Calculations on the (010) surface of monoclinic ScOF (space group P21/c) (7.7 Å film) with HSE06 yield an ionisation energy of 4.72 eV. Calculations on the (110) surface of K2IrCl2Br4 (space group C2/m) (11.5 Å film) with MGGAC yield an ionisation energy of 6.65 eV. Calculations on the (010) face of ordered Mg0.5Hg0.5S (space group Pna2_1) (4.1 Å thick layer) with PBEsol yield an ionisation energy of 6.23 eV. Calculations on the (010) face of Ga4AlP3Sb2 (space group Cm) (6.1 Å thick layer) with r2SCAN yield an ionisation energy of 5.31 eV. With sX-LDA, we obtain for the (11-20) face of SrCaNF (space group R3m) (9.0 Å thick layer) an ionisation energy of 2.93 eV. Calculations on a sheet of GaSe with PBEsol yield an ionisation energy of 5.88 eV. Calculations on a (10-11) film of SrO (about 15 Å thick, with Se for the outermost O) with r²SCAN-L yield an ionisation energy of 6.28 eV. Calculations on the (11-20) surface of MgCd2HgTe4 (space group P3m1) (6.9 Å film) with r2SCAN yield an ionisation energy of 5.67 eV. Calculations on the (100) face of K2SnBr4 (space group C2/m) (18.6 Å thick layer) with r2SCAN yield an ionisation energy of 5.23 eV. Calculations on the (100) face of In5GaAs2Sb4 (space group C2) (20.1 Å thick layer) with r²SCAN+D3(BJ)-ATM yield an ionisation energy of 4.71 eV. With r2SCAN, we obtain for the (010) face of Ga2Al3As4Sb (space group Imm2) (4.1 Å thick layer) an ionisation energy of 5.15 eV. With HSE06, we obtain for the (010) surface of Cd2ZnS2Te (space group Imm2) (4.2 Å film) an ionisation energy of 5.39 eV. With PBEsol, we obtain for the (101) face of CdO (cadmium oxide) (space group I4/mcm) (8.0 Å thick layer) an ionisation energy of 5.39 eV. Calculations on a neutral S vacancy (site 2 of 5) in a sheet of Sn4GeS5Se5 (supercell of 30 atoms) with HSEsol (remark: doubtful) yield an ionisation energy of 6.60 eV. Calculations on the (110) face of BaCuBi (space group I4_1md) (10.0 Å thick layer) with PBEsol yield an ionisation energy of 3.52 eV. Calculations on the (101) face of LuAgTe2 (space group P-42_1m) (7.7 Å thick layer) with optPBE-vdW yield an ionisation energy of 5.47 eV. Calculations on the (010) surface of wolframite-type GaTaO4 (space group P2/c) (5.6 Å film) with r2SCAN (remark: doubtful: the cells may differ in a second way, such as a distortion that only some of them made, so their differences needn't come from the stated change) yield an ionisation energy of 7.76 eV. With TASK, we obtain for the (110) surface of rock-salt SrS (space group Fm-3m) (10.6 Å film) an ionisation energy of 4.02 eV. Calculations on the (100) surface of Ga2BAs2Sb (space group Imm2) (9.7 Å film) with HSEsol+SOC yield an ionisation energy of 5.43 eV. Calculations on the (11-20) face of ordered Cd0.25Zn0.75S (space group R3m) (5.8 Å thick layer) with LDA yield an ionisation energy of 6.17 eV. With r2SCAN, we obtain for the (010) face of GeSe (germanium selenide) (space group Imm2) (15.8 Å thick layer) an ionisation energy of 5.31 eV. Experiment gives GeSe (orthorhombic layered, Pnma) an ionisation energy of 5.48 eV (XPS). Calculations on the (100) face of Cs2SbOF5 (space group I4mm) (9.5 Å thick layer) with PBEsol+D3(BJ) yield an ionisation energy of 5.70 eV. With r2SCAN, we obtain for the (110) surface of La3NTeSe (space group P21/m) (3.8 Å film) an ionisation energy of 2.59 eV. Calculations on the (010) surface of Ga3NP2 (space group Imm2) (10.9 Å film) with r²SCAN+rVV10 yield an ionisation energy of 5.46 eV. With HISS, we obtain for the (010) face of anticotunnite lithium sulfide (9.4 Å thick layer) an ionisation energy of 6.00 eV. Calculations on a nanosheet of AuPS2 with PBEsol (remark: doubtful) yield an ionisation energy of 4.72 eV. Calculations on a nanosheet of YGaI4 (space group C2/m) (layer count 3) with r²SCAN+rVV10 yield an ionisation energy of 5.37 eV. Calculations on a nanosheet of GeO (germanium monoxide) (space group Imm2) (layer count 4) with MVS yield an ionisation energy of 6.16 eV. Calculations on a nanosheet of As2S2Se (space group P2_1/c) (layer count 2) with rMGGAC yield an ionisation energy of 6.03 eV. With r²SCAN+D3(BJ)-ATM, we obtain for a nanosheet of Li2HfCl6 (lithium hafnium chloride) (space group R-3) (layer count 2) an ionisation energy of 8.51 eV. Calculations on a sheet of Pd2GeO6 with rMGGAC yield an ionisation energy of 8.48 eV. Calculations on the (010) face of GaAl4P4As (space group Cm) (3.9 Å thick layer) with HSE06 yield an ionisation energy of 6.38 eV.